Benchmark for Sc(TeO3)F (Pnna)

Volume: expt.: 14.60 Å³/atom (293 K, diffraction) | calculated: r²SCAN 14.79 Å³/atom